Calculated properties

We ran DFT (PBEsol) on Pd3Ag2Sn (space group P2/m) and found that its density of electronic states g(E) within roughly 0.4 eV on either side of the Fermi level is 0.300 states/eV per atom.
When Co4AlGa2Ge (space group Pmmm) is calculated with PBEsol+SOC, the density of electronic states g(E) within roughly 0.4 eV on either side of the Fermi level is 0.578 states/eV per atom, the highest spin magnetic moment among all atomic sites is 0.447 μ_B and the maximum absolute local orbital moment is 0.021 μ_B.
When the Nb-Al compound NbAl (space group Pnma) is calculated with HSE12s, the density of electronic states g(E) within roughly 0.4 eV on either side of the Fermi level is 0.421 states/eV per atom and the maximum phonon frequency at Γ (simulation cell) is 358.8 1/cm.
When ordered Zr$_{0.5}$Ti$_{0.5}$Si (space group Amm2) is calculated with r2SCAN meta-GGA, the density of electronic states g(E) within roughly 0.4 eV on either side of the Fermi level is 0.393 states/eV per atom, the maximum phonon frequency at Γ (simulation cell) is 456.9 1/cm and the energy of mixing ΔE$_{mix}$ (reference states: ZrSi and TiSi, both in space group Cmcm) is 41.38 meV per atom.
We ran r2SCAN+SOC on scandium indium aluminum arsenide (Sc$_2$InAl$_3$As$_6$) (space group Pm) and found that its density of electronic states g(E) within roughly 0.4 eV on either side of the Fermi level is 0.260 states/eV per atom.
In the lab, unstrained MnPd (CuAuI type, P4/mmm) shows an ordered moment of 4.4 μB (for Mn, 298 K, neutron diffraction). We ran HSE06 hybrid DFT on CuAu-I-type MnPd (+1% biaxial strain parallel to (001)) and found that its density of electronic states g(E) within roughly 0.4 eV on either side of the Fermi level is 0.247 states/eV per atom, its maximum phonon frequency at Γ (simulation cell) is 205.0 1/cm, its highest spin magnetic moment among all atomic sites is 4.528 μ_B, its E$_{strain}$ is 1.268 meV per atom and its mean biaxial stress (tension positive) is 1.329 GPa.
When titanium niobium carbide (Ti$_3$NbC$_2$) (space group R$\bar{3}$m) is calculated with AM05, the density of electronic states g(E) within roughly 0.4 eV on either side of the Fermi level is 0.666 states/eV per atom.
When Mo$_5$S$_2$Se$_6$Te$_2$ (space group P3m1) (constrained to the Hf$_5$S$_2$Se$_6$Te$_2$ lattice) is calculated with r2SCAN+rVV10, the density of electronic states g(E) within roughly 0.4 eV on either side of the Fermi level is 0.575 states/eV per atom, the spin polarization near the Fermi level is 90.16 % and the highest spin magnetic moment among all atomic sites is 1.951 μ_B.
When the Y-Zn-Al-In compound Y$_6$Zn$_2$AlIn$_3$ (space group I4mm) is calculated with DFT-LDA, the density of electronic states g(E) within roughly 0.4 eV on either side of the Fermi level is 0.639 states/eV per atom.
When hafnium tantalum carbide (HfTa$_2$C$_2$) (space group Immm) is calculated with DFT-LDA, the density of electronic states g(E) within roughly 0.4 eV on either side of the Fermi level is 0.314 states/eV per atom.
We ran optPBE-vdW on rhombohedral CaCdRuZn3 (space group R3m, No. 160) and found that its density of electronic states g(E) within roughly 0.4 eV on either side of the Fermi level is 0.393 states/eV per atom.
We ran optB88-vdW on the Sc-Mo compound ScMo$_5$ (space group P4/mmm) and found that its density of electronic states g(E) within roughly 0.4 eV on either side of the Fermi level is 0.827 states/eV per atom.
We ran LAK on vaesite (NiS$_2$) and found that its density of electronic states g(E) within roughly 0.4 eV on either side of the Fermi level is 0.758 states/eV per atom.
We ran rVV10 on Ti$_2$PSe$_2$ (space group C2/m) and found that its density of electronic states g(E) within roughly 0.4 eV on either side of the Fermi level is 0.422 states/eV per atom.
We ran HSEsol on NbTaCN (space group P31m) and found that its density of electronic states g(E) within roughly 0.4 eV on either side of the Fermi level is 0.266 states/eV per atom.
When the Sc-Zn-In compound Sc$_3$ZnIn$_2$ (space group P4/mmm) is calculated with r2SCAN meta-GGA, the density of electronic states g(E) within roughly 0.4 eV on either side of the Fermi level is 0.614 states/eV per atom and the maximum phonon frequency at Γ (simulation cell) is 255.4 1/cm.
We ran HSE06 hybrid DFT on the Ba-Au compound BaAu$_5$ (space group P6/mmm) and found that its density of electronic states g(E) within roughly 0.4 eV on either side of the Fermi level is 0.355 states/eV per atom and its maximum phonon frequency at Γ (simulation cell) is 152.8 1/cm.
We ran GFN1-xTB (tight binding) on Ti$_2$Mo$_2$SSe$_7$ (space group P3m1) (remark: doubtful: it relaxed to a cell whose proportions differ from the given one's by over 8%) and found that its density of electronic states g(E) within roughly 0.4 eV on either side of the Fermi level is 0.642 states/eV per atom.
When the V-Ti-Re compound V$_9$Ti$_2$Re (space group Cmmm) (+1% biaxial strain parallel to (010)) is calculated with r2SCAN meta-GGA, the density of electronic states g(E) within roughly 0.4 eV on either side of the Fermi level is 1.425 states/eV per atom, the E$_{strain}$ is 1.971 meV per atom and the mean biaxial stress (tension positive) is 1.914 GPa.
We ran r2SCAN-L on the Mg-Nb-Au compound Mg$_2$NbAu$_3$ (space group P4/mmm) and found that its density of electronic states g(E) within roughly 0.4 eV on either side of the Fermi level is 0.465 states/eV per atom.
Experiment gives Mn3AgN (Pm-3m) an ordered moment of 3.1 μB (powder, for Mn, 4.2 K, neutron diffraction). When tetragonal Mn3AgN (space group P-4m2, No. 115) is calculated with AM05, the density of electronic states g(E) within roughly 0.4 eV on either side of the Fermi level is 0.837 states/eV per atom and the highest spin magnetic moment among all atomic sites is 2.842 μ_B.
When W$_2$Nb$_2$S$_4$Te$_3$Se (space group Pm) is calculated with LAK, the density of electronic states g(E) within roughly 0.4 eV on either side of the Fermi level is 0.385 states/eV per atom.
When the Fe-Ir compound FeIr$_5$ (space group Cmmm) (+1.2% [100] uniaxial strain) is calculated with HSE06 hybrid DFT, the density of electronic states g(E) within roughly 0.4 eV on either side of the Fermi level is 0.619 states/eV per atom, the highest spin magnetic moment among all atomic sites is 3.669 μ_B, the E$_{strain}$ is 2.273 meV per atom and the uniaxial stress (+ tensile, − compressive) is 4.547 GPa.
We ran rev-vdW-DF2 on MgRuO4F (space group C2/m) and found that its density of electronic states g(E) within roughly 0.4 eV on either side of the Fermi level is 0.495 states/eV per atom, its spin polarization near the Fermi level is 39.45 % and its highest spin magnetic moment among all atomic sites is 0.501 μ_B.